{"formula": "I1 O4 Pb1 Re1", "sg": "R3", "xc": "r2SCAN+rVV10", "atomic volume [Å³/atom]": 25}
{"formula": "Ba1 Li2 Mg2 Si2", "sg": "R-3m", "xc": "isotropic Eliashberg theory in PBEsol", "superconducting T_c within the isotropic approximation to Eliashberg theory [K]": 0.0}
{"formula": "Na3ScAl2F12", "sg": "C2", "xc": "r2SCAN meta-GGA", "electronic dielectric constant": 1.80, "lowest optical phonon frequency [cm-1]": 53, "highest zone-centre vibrational frequency including the LO shift [cm-1]": 760, "polar coupling factor 1/ε(∞) − 1/ε(0)": 0.434}
{"formula": "Ba1 Hf2 Se4", "sg": "C2/m", "xc": "r2SCAN+rVV10, from the optical spectrum", "intraband plasma frequency [eV]": 3.67}
{"formula": "H1 O3 Rb1 S1", "sg": "R3m", "xc": "r2SCAN meta-GGA", "magnetic moment per atom [μB per atom]": 0.0}
{"formula": "Ru1 Sn1 Y2", "sg": "Fm-3m", "xc": "r2SCAN meta-GGA", "atomic volume [Å³/atom]": 23}
{"formula": "Ga1 Li1 Mg2", "sg": "Fm-3m", "xc": "r2SCAN meta-GGA", "atomic volume [Å³/atom]": 18, "lab value": "volume = 17.72 Å³/atom (diffraction)"}
{"formula": "As1 Ca1 Mg2 N1", "sg": "P4/mmm", "xc": "r2SCAN meta-GGA", "atomic volume [Å³/atom]": 17}
{"formula": "K1 Nb5 O13", "sg": "Pbcm", "xc": "HSE06 hybrid DFT", "calculated E_gap [eV]": 4.0}
{"formula": "K1 Rh1 Te2", "sg": "P-3m1", "case": "element: Te", "xc": "r2SCAN+rVV10, harmonic", "r2SCAN frequency of the lowest optical mode at Γ (negative values denote imaginary frequencies) [cm-1]": 97, "r2SCAN frequency of the highest-lying Γ phonon before the LO-TO correction [cm-1]": 202, "softest cell-doubling zone-boundary phonon in r2SCAN (imaginary frequencies given as negative) [cm-1]": 31, "largest imaginary phonon frequency (r2SCAN, given as negative, 0 if none) [cm-1]": 0, "phonon cutoff frequency from r2SCAN [cm-1]": 204, "mode-averaged phonon frequency ω_avg from the r2SCAN meta-GGA [cm-1]": 133}
{"formula": "ThSiSe", "sg": "I4/mmm", "xc": "r2SCAN+rVV10, from the optical spectrum", "intraband plasma frequency [eV]": 2.96}
{"formula": "Ag1 Ge2 Se4 Tm1", "sg": "Cm", "xc": "r2SCAN+rVV10", "remark": "4f moments left out", "magnetic moment per atom [μB per atom]": 0.0}
{"formula": "In1 N1 Yb2", "sg": "Cmcm", "xc": "r2SCAN meta-GGA", "atomic volume [Å³/atom]": 20}
{"formula": "C2 Cs2 N7 Na3", "sg": "Cm", "xc": "r2SCAN meta-GGA", "E_form [eV per atom]": -0.4}
{"formula": "H4 Li1 Pd3", "sg": "Pm-3m", "xc": "GGA-PBEsol", "mass density [g cm⁻³]": 8.50, "Fermi-level density of states [per eV per atom]": 0.28}
{"formula": "Rh4 Si2 Y1", "sg": "P42/mnm", "xc": "r2SCAN+rVV10", "E_form [eV per atom]": -0.9}
{"formula": "In3 Mg2 Te5", "sg": "Immm", "xc": "r2SCAN+rVV10", "calculated E_gap [eV]": 0.0}
{"formula": "Hg1 O2 Sr1", "sg": "R-3m", "xc": "r2SCAN, Reuss's bound at 300 K", "bulk modulus in the Reuss approximation at T = 300 K from the r2SCAN meta-GGA [GPa]": 54.4}
{"formula": "Au2 La1", "sg": "I4/mmm", "xc": "r2SCAN+rVV10", "E_form [eV per atom]": -0.8}
{"formula": "CsPdCl3", "sg": "Pm-3m", "xc": "r2SCAN+rVV10", "mass density [g cm⁻³]": 4.67, "crystal binding energy relative to isolated atoms [eV per atom]": 3.26}
{"formula": "U2Hf", "sg": "P6/mmm", "xc": "r2SCAN meta-GGA", "mass density [g cm⁻³]": 17.34, "signed distance to the hull of all other phases (positive above) [meV/atom]": 79, "crystal binding energy relative to isolated atoms [eV per atom]": 5.68, "Fermi-level density of states [per eV per atom]": 1.45}
{"formula": "Ac2 Cu1", "sg": "I4/mmm", "xc": "linear response in PBEsol", "λ": 1.08}
{"formula": "Cu1 H1 Li1 Pd2", "sg": "P4/mmm", "xc": "phonons alone in PBEsol, at 300 K", "300 K mean free path of conduction electrons [nm]": 21.9}
{"formula": "GaAl2AsSe3", "sg": "Cm", "case": "gap: HSE06, wavelength: 589, thickness: 500", "xc": "r2SCAN with spin-orbit coupling, by independent particles and with the shift to HSE06's gap, where absorption reaches 1 per μm", "remark": "by direct transitions alone, 0.58 eV above the indirect gap", "absorption onset (α = 1 μm⁻¹) with SOC [eV]": 2.31}